Task: estimate the MGGAC result for a 2D slab of S5 Se1 Sn2 V1 in Cm (N = 2 layers).
Answer: highest spin moment of any atom 1.280 μ_B

Q: What does r2SCAN meta-GGA give for the As1 Ni1 O4 (100) surface in I41md (t_film = 9.3 Å)?
A: The highest spin moment of any atom is 1.248 μ_B.

Task: estimate the r²SCAN+rVV10 result for a Na_Ta center in Ba2 La1 O6 Ta1 in R-3 (1 out of 4).
Answer: highest spin moment of any atom 0.437 μ_B

Task: estimate the HSE06 hybrid DFT result for DyAgCu4 in F-43m.
Answer: highest spin moment of any atom 4.563 μ_B

Q: What does WC give for Ca2 La1 O6 Ru1 in R-3?
A: The highest spin moment of any atom is 1.886 μ_B.

Q: What does DFT-LDA give for Cl2 Ni3 O10 Se4 in C2/m (remark: not the ground state)?
A: The highest spin moment of any atom is 1.513 μ_B.

Task: estimate the DFT (PBEsol) result for the Fe3 Ni2 Pt4 (100) surface in C2/m (t_film = 7.8 Å) (remark: doubtful: the result may have an error that comes from the set-up or the analysis).
Answer: highest spin moment of any atom 3.070 μ_B

Q: What does HSE06 hybrid DFT give for Fe2 Ni5 Pd4 in C2/m?
A: The highest spin moment of any atom is 3.602 μ_B.

Q: What does rVV10 give for a 2D slab of Nb3 Re1 Se8 in Cm (1-layer slab)?
A: The highest spin moment of any atom is 0.314 μ_B.

When NiTiO3 (R-3) is measured, the ordered moment is 2.3 μB (for Ni, neutron diffraction).
Q: What does HISS give for ilmenite-type NiTiO3 (remark: not the ground state)?
A: The highest spin moment of any atom is 1.768 μ_B.

Task: estimate the HSE06 hybrid DFT result for the K1 O6 Ru1 Te1 (11-20) surface in P312 (t_film = 7.8 Å) (remark: not the ground state).
Answer: highest spin moment of any atom 1.783 μ_B

Q: What does HSE06 hybrid DFT give for a 2D slab of Cr1 F6 Ge2 in P-1 (1-layer slab)?
A: The highest spin moment of any atom is 3.754 μ_B.

Task: estimate the TASK result for Al1 S4 Sr1 V1 in P4/nbm.
Answer: highest spin moment of any atom 2.063 μ_B

Measurements on Cu1 O4 Se1 (Pnma) find an ordered moment of 0.9 μB (for Cu, 7.2 K).
Q: What does DFT-LDA give for Cu1 O4 Se1 in P-1 (remark: doubtful)?
A: The highest spin moment of any atom is 0.535 μ_B.

Task: estimate the r²SCAN+D3(BJ)-ATM result for a neutral V_P center (site 6 of 6) in Al5 Ga3 P8 in Amm2 (supercell size: 32 atoms).
Answer: highest spin moment of any atom 0.075 μ_B

Q: What does TASK give for a neutral Hg_In center in Hg2 In1 Rb1 Te4 in I222 (supercell size: 32 atoms)?
A: The highest spin moment of any atom is 0.113 μ_B.

Q: What does SCAN+rVV10 give for alpha-Cu3V2O8 in P-1?
A: The highest spin moment of any atom is 0.691 μ_B.

Q: What does DFT (PBEsol) give for a C_O center (next to 4 Ca) in pyrochlore Ca2Ta2O7 (1 out of 28) (remark: doubtful: two programs disagree under PBEsol)?
A: The highest spin moment of any atom is 1.278 μ_B.

Task: estimate the r²SCAN+rVV10 result for Ag2Cr3TaS8 in P2/m (remark: not the ground state).
Answer: highest spin moment of any atom 2.872 μ_B

Task: estimate the r²SCAN+rVV10 result for cryolite-type Na3FeF6.
Answer: highest spin moment of any atom 4.167 μ_B

Task: estimate the SCAN+rVV10 result for the Al1 O3 V1 (110) surface in P21/m (t_film = 10.4 Å) (remark: not the ground state).
Answer: highest spin moment of any atom 1.901 μ_B

Task: estimate the WC result for the F6 Rb2 Rh1 (11-20) surface in P-3m1 (t_film = 5.9 Å).
Answer: highest spin moment of any atom 0.639 μ_B

Measurements on LiCoPO4 (olivine, Pnma) find an ordered moment of 3.35 μB (for Co).
Task: estimate the GAM result for LiCoPO4 in C2/c.
Answer: highest spin moment of any atom 2.639 μ_B

Task: estimate the r²SCANh result for a Nb_Si center in beta-Si3N4 in P63/m (doped with 16.7% niobium) (remark: doubtful: differences from other cells or methods may come from unequal k-meshes, smearings or other settings).
Answer: highest spin moment of any atom 0.210 μ_B

Task: estimate the mBEEF result for Li8Mn4Br15Cl in Imm2.
Answer: highest spin moment of any atom 4.566 μ_B

Q: What does DFT (PBEsol) give for the Cu1 Fe1 Pd3 (100) surface in Cmcm (t_film = 7.8 Å)?
A: The highest spin moment of any atom is 3.324 μ_B.

Experimentally, FePO4 (Pnma) has an ordered moment of 4.15 μB (for Fe, at 2 K, by neutron diffraction, on a powder).
Task: estimate the PBEsol+U result for FePO4 in C2221 (remark: not the ground state).
Answer: highest spin moment of any atom 3.760 μ_B

Q: What does r²SCAN+rVV10 give for F1 H4 Mn1 O5 P1 in P-1?
A: The highest spin moment of any atom is 4.425 μ_B.

Task: estimate the HSE06 hybrid DFT result for the (010) surface of Sr2CoReO6 in P21/c (5.5 Å film) (remark: not the ground state).
Answer: highest spin moment of any atom 2.462 μ_B

Task: estimate the DFT (PBEsol) result for a neutral Ga_As center (site 4 of 4) in Al3 As4 Ga1 in P3m1 (supercell size: 32 atoms).
Answer: highest spin moment of any atom 0.015 μ_B

Q: What does TASK give for a neutral H_i center in Gd1 K1 Te2 in R-3m (supercell size: 28 atoms)?
A: The highest spin moment of any atom is 6.870 μ_B.

Q: What does r2SCAN meta-GGA give for Cu2 Mo1 O5 in C2/m?
A: The highest spin moment of any atom is 0.663 μ_B.